{"compound": "TlGaSSe", "space_group": "P3m1", "system": "+1.5% biaxial strain in the (0001) plane", "method": "PBE+D3(BJ)", "mean atomic volume [Å³ per atom]": 26.5}
{"compound": "Ti2TaW3", "space_group": "#156", "method": "EAM (force field)", "mean atomic volume [Å³ per atom]": 16.9}
{"compound": "CaAgAs", "space_group": "P-62m", "method": "revPBE", "remark": "doubtful: it includes the strain energy of another functional's geometry", "formation energy per atom [eV/atom]": -0.76}
{"compound": "Cd2Zn2S3Se", "space_group": "#156", "method": "MACE-MPA-0 (machine-learned potential)", "bulk modulus K [GPa]": 55}
{"compound": "HfWMo2N4", "space_group": "P2/m", "system": "+0.5% biaxial strain in the (100) plane", "method": "SevenNet-l3i5 (machine-learned potential)", "energy difference ΔE with respect to the unstrained lattice [meV/atom]": 0.881, "average of the two in-plane principal stresses (tension taken as positive) [GPa]": 2.691}
{"compound": "Ca2AlTaO6", "space_group": "#87", "method": "DFT-PBEsol", "remark": "doubtful", "hole conductivity effective mass (directional harmonic mean) [m0]": 1.732}
{"compound": "TiSe2", "space_group": "#225", "system": "pressurized to 2 GPa", "method": "DFT-PBE", "average DOS within approximately ±0.2 eV of the Fermi level [states/eV per atom]": 1.056, "⟨vF⟩ [10⁵ m/s]": 2.456, "spin polarization near EF [%]": 80.48, "largest local spin magnetic moment μ_spin [Bohr magnetons]": 0.348, "H − H(P42/nmc) [meV/atom]": 52.35}
{"compound": "B2NAs", "space_group": "#156", "method": "SevenNet-l3i5 (machine-learned potential)", "remark": "doubtful: it relaxed to a cell whose proportions differ from the given one's by over 8%", "mean atomic volume [Å³ per atom]": 9.2}
{"compound": "ScCrFeCoO6", "space_group": "#146", "system": "shear strain of +1.5% between the [1-100] and [0001] directions", "method": "hybrid DFT (HSE06)", "total magnetic moment per atom [μB/atom]": 0.80}
{"compound": "HgZn3S2Se2", "space_group": "Cm", "system": "+1.5% uniaxial strain along [100], other dimensions held", "method": "DFT (r2SCAN)", "energy difference ΔE with respect to the unstrained lattice [meV/atom]": 1.575, "uniaxial tensile stress (negative in compression) [GPa]": 1.632}
{"compound": "InGaPAs", "space_group": "#156", "system": "ε_biax = -2.4% in the (0001) plane", "method": "MACE-MPA-0 (machine-learned potential)", "lowest ω_opt(Γ) (< 0 if imaginary) [cm^-1]": 58.17}
{"compound": "β-Si3N4", "system": "ε_biax = +0.8% in the (0001) plane", "method": "PBE+D3", "energy difference ΔE with respect to the unstrained lattice [meV/atom]": 2.279, "average of the two in-plane principal stresses (tension taken as positive) [GPa]": 4.288}
{"compound": "NaLaHf2O6", "space_group": "#123", "method": "SevenNet-l3i5 (machine-learned potential)", "lowest ω_opt(Γ) (< 0 if imaginary) [cm^-1]": -84.08}
{"compound": "VPtSe4", "space_group": "C2/m", "system": "+2.4% biaxial strain in the (100) plane", "method": "PBE+D3(BJ)", "average DOS within approximately ±0.2 eV of the Fermi level [states/eV per atom]": 0.430, "spin polarization near EF [%]": 63.31, "largest local spin magnetic moment μ_spin [Bohr magnetons]": 1.363, "energy difference ΔE with respect to the unstrained lattice [meV/atom]": 8.771, "average of the two in-plane principal stresses (tension taken as positive) [GPa]": 2.867}
{"compound": "AlWRu", "space_group": "#107", "system": "pressurized to 16 GPa", "method": "DFT-PBE", "mean atomic volume [Å³ per atom]": 13.6}
{"compound": "CaCl2", "space_group": "#225", "system": "ε_biax = +2% in the (001) plane", "method": "DFT-PBEsol", "mean atomic volume [Å³ per atom]": 25.0, "lab value": "unstrained CaCl2 (Pnnm): volume 28.09 Å³/atom (diffraction)"}